Simulation summary

Compound	Space group	System	measured	Functional	Remark	Result
rhombohedral TiSiC2	#160	-	-	PW91	-	directionally averaged hole effective mass (harmonic mean) 1.408 m0
trigonal Se	P3221	+1% biaxial strain in the (0001) plane	unstrained Se (P3121): volume = 27.26 Å³/atom (diffraction)	r²SCAN+rVV10	-	atomic volume 27.2 Å3/atom
ZrCr2Nb2N5	Imm2	-	-	PET-OMat-S (machine-learned potential)	not the ground state; without LO-TO splitting	top zone-centre optical mode 568 cm⁻¹
monoclinic NbTaO5	#10	-	-	rSCAN	-	computed direct band gap 2.518 eV
SnPbSe3	-	2D form, uniaxial ΔL/L0 = +1.2% along the in-plane direction orthogonal to a shortest lattice vector	-	rev-vdW-DF2	-	computed band gap 0.00 eV
Fe3Au	Pm-3m	-	-	revPBE	-	atomic volume 13.8 Å3/atom
MoSeTe	-	2D form, uniaxial strain of +1.5% in the sheet plane, transverse to the shortest primitive vector, no Poisson relaxation	-	HSE06@PBE	doubtful	VBM depth below vacuum 5.58 eV
GeSi3O8	C2	-	-	DFT-PBE	-	lattice parameter a 7.185 Å; b lattice parameter 7.177 Å; unit cell dimension c 7.083 Å; density ρ 2.591 g/cc; mean NN distance 1.650 Å; lattice angle β of the conventional cell 90.30 °
LiCrS2	C2/m	-1.6% biaxial strain in the (001) plane	unstrained LiCrS2 (phase not stated): ordered moment = 2.26 μB (for Cr, 4.2 K)	DFT-PBEsol	-	maximum local spin moment 2.619 Bohr magnetons; total energy per atom referenced to zero strain 4.121 meV/atom; ⟨σ∥⟩ (tension positive) -2.690 GPa
trigonal Te	-	under biaxial strain of +2% in the (0001) plane	unstrained Te (P3221): highest zone-centre phonon = 141 cm⁻¹ (Raman at room temperature)	CHGNet 0.3.0 (machine-learned potential)	doubtful: it relaxed to a cell whose proportions differ from the given one's by over 8%; without LO-TO splitting	top zone-centre optical mode 138 cm⁻¹
tetragonal Cd3ZnSe4	#121	uniaxially strained by -0.8% along [110]	-	DFT (LDA)	-	atomic volume 22.6 Å3/atom
rhombohedral NaKI2	#166	under biaxial strain of -1.5% in the (0001) plane	-	RPBE	-	total energy per atom referenced to zero strain 1.215 meV/atom; ⟨σ∥⟩ (tension positive) -0.287 GPa
hexagonal ReSnSe4	#187	under biaxial strain of -0.8% in the (0001) plane	-	rev-vdW-DF2	-	out-of-plane strain normal to (0001) 0.645 %
orthorhombic TaAlO4	#36	uniaxially strained by -1.5% along [001]	-	PBEsol0	-	computed direct band gap 5.457 eV
trigonal CdSnSe2	#156	-	-	DFT-PBE	-	density ρ 4.753 g/cc; mean NN distance 2.741 Å; lattice parameter a 4.351 Å; unit cell dimension c 8.291 Å; ⟨d⟩ from the Sn site to its 4 NNs 2.963 Å
TlVOF3	P21	-	-	PBE+U	-	lattice parameter a 5.391 Å; b lattice parameter 5.339 Å; unit cell dimension c 6.681 Å; lattice angle β of the conventional cell 90.50 °